1. tetragonal Rb$_{2}$SeO$_{2}$F$_{4}$ (I4/mmm, No. 139): DFT-PBEsol lowest optical-branch frequency at the BZ center (negative for an imaginary mode) 46.35 cm-1, ε$_{∞}$ (isotropic average) 2.247, zero-frequency electronic refractive index (directional average) 1.499, optical anisotropy Δn (n$_{e}$ − n$_{o}$) 0.025
2. rhombohedral PtW$_{4}$ (R-3m, No. 166): PET-MAD-S 1.6 (machine-learned potential) modulus of rigidity (Hill average) 97.49 GPa, E$_{VRH}$ 262.1 GPa, elastic stiffness constant C$_{11}$ 456.5 GPa, elastic stiffness constant C$_{12}$ 240.6 GPa, elastic stiffness constant C$_{13}$ 153.1 GPa, elastic stiffness constant C$_{33}$ 518.4 GPa
3. monoclinic NbMoCN (P2$_{1}$/m, No. 11), at the lattice parameters of TiNbCN: DFT (LDA) average DOS within approximately ±0.2 eV of the Fermi level 0.432 states/eV per atom
4. monoclinic SbS$_{2}$ (C2/m, No. 12): HSE06+D3(BJ) formation enthalpy -0.33 eV atom⁻¹
5. hexagonal Cu$_{2}$Si (P-62m, No. 189): DFT-HSE06 formation enthalpy 0.01 eV atom⁻¹
6. monoclinic Cd$_{2}$KCsSPo$_{2}$ (Cm, No. 8): DFT-PBEsol hole effective mass (harmonic mean over directions) 0.329 m_e, modulus of rigidity (Hill average) 7.43 GPa, E$_{VRH}$ 19.37 GPa, Γ-point frequency of the computational cell's topmost phonon branch 311.2 cm-1, energy relative to the composition-weighted average of Cs$_{2}$Cd$_{2}$SPo$_{2}$ and K$_{2}$Cd$_{2}$SPo$_{2}$ in their C2/m forms 0.659 meV atom⁻¹, Poisson's ratio (Voigt–Reuss–Hill average) 0.303
7. orthorhombic InLiS$_{2}$ (Pmn2$_{1}$, No. 31): DFT-PBEsol θ$_{D}$ from elastic constants 242.3 K
8. cubic Cu$_{4}$RuTi (F-43m, No. 216), at the lattice parameters of TiAgCu$_{4}$: HSE12 computed band gap E$_{g}$ 0.00 eV
9. MnGaGe (P4/nmm), -2.4% uniaxial strain along [100], other dimensions held: LDA+SOC magnetic moment per atom 0.65 μB/atom [experimental value: unstrained MnGaGe (P4/nmm): saturation moment per atom = 0.5533 μB (4.2 K, saturation magnetization)]
10. tetragonal HgAg$_{2}$SiSe$_{4}$ (I-42m, No. 121), +4.5% shear, axes [110] and [001]: DFT-r2SCAN (remark: without LO-TO splitting) ω$_{max}$(Γ) 405 cm-1
11. trigonal Al$_{2}$Ni$_{2}$Ge (P-3m1, No. 164): DFT-HSE06 V/N 13.5 Å³/atom
12. orthorhombic CuRbO (Cmcm, No. 63): DFT-PBEsol Γ-point frequency of the computational cell's topmost phonon branch 622.2 cm-1
13. trigonal ordered Mg$_{0.25}$Cd$_{0.25}$Zn$_{0.5}$Se (P3m1, No. 156): DFT-PBEsol θ$_{D}$ from elastic constants 228.7 K
14. tetragonal AgAuHf (I4mm, No. 107): LAK formation enthalpy -0.17 eV atom⁻¹
15. rhombohedral Nb$_{2}$ZrC$_{2}$ (R-3m, No. 166): MACE-MPA-0 (machine-learned potential) B$_{0}$ 243 GPa
16. hexagonal Ni$_{2}$Nb (P6/mmm, No. 191): HISS V/N 12.7 Å³/atom
17. chalcopyrite GaCuTe$_{2}$, -1.5% uniaxial deformation along [110]: DFT-HSE06 V/N 27.4 Å³/atom
18. cubic RhNbSb (F-43m, No. 216): DFT-HSE06 computed band gap E$_{g}$ 0.00 eV
19. Ga4Al2AsSb5 (P3m1): HLE17 computed band gap E$_{g}$ 0.00 eV
20. hexagonal TiScB$_{4}$ (P6/mmm, No. 191), superlattice, 1/1 stacking: AM05 computed band gap E$_{g}$ 0.00 eV
21. tetragonal PbGeO$_{4}$ (I4$_{1}$md, No. 109), at the lattice parameters of SnGeO$_{4}$: PBE0 computed lowest direct band-gap energy E$_{dir}$ 3.096 eV
22. ScZrRuCo (F-43m), on the lattice of ScZrRuIr: DFT-r2SCAN (remark: doubtful: the cells may be in different spin or electronic states, so their differences needn't come from the stated change) average DOS within approximately ±0.2 eV of the Fermi level 0.386 states/eV per atom, Fermi-surface average of v$_{F}$ 5.028 10⁵ m/s
23. monoclinic ordered CdPbSe$_{0.5}$S$_{1.5}$ (C2, No. 5), at the lattice parameters of Cd$_{2}$Hg$_{2}$SeS$_{3}$: DFT-PBEsol (remark: without LO-TO splitting) ω$_{max}$(Γ) 336 cm-1
24. monoclinic SnZnCa (C2/m, No. 12): DFT-PBEsol ρ(300 K) 42.3 uOhm cm
25. V8Pd (I4/mmm), at 4.5 GPa: HISS average DOS within approximately ±0.2 eV of the Fermi level 0.676 states/eV per atom
26. tetragonal ordered Hg$_{0.8}$Zn$_{0.2}$S (I-4m2, No. 119): DFT-r2SCAN a-axis length 4.088 Å, c-axis length 29.45 Å, density 6.938 g/cm³, average nearest-neighbor distance 2.502 Å, shortest center-to-vertex distance in the Hg coordination polyhedron 2.558 Å, maximum first-shell bond length around mercury 2.561 Å
27. orthorhombic CdRb$_{2}$I$_{3}$Cl (Immm, No. 71), at the lattice parameters of Rb$_{2}$MgI$_{3}$Cl: EV93 ε$_{∞}$ (isotropic average) 3.402, zero-frequency electronic refractive index (directional average) 1.845
28. Sc3HfZn4 (P4/mmm): DFT-PBEsol formation enthalpy -0.34 eV atom⁻¹
29. hexagonal InY$_{2}$RbS$_{4}$ (P-6m2, No. 187), +2% (11-20) biaxial strain, out-of-plane dimension fixed: DFT-r2SCAN static relative permittivity 21.3
30. rhombohedral GeBi$_{2}$Se$_{4}$ (R-3m, No. 166), pressure: 1.5 GPa: DFT-HSE06 computed band gap E$_{g}$ 0.70 eV
31. SnGeSSe (Pmn21): rVV10 V/N 25.5 Å³/atom
32. Si2GeSSe5 (P3m1): rVV10 B$_{0}$ 39 GPa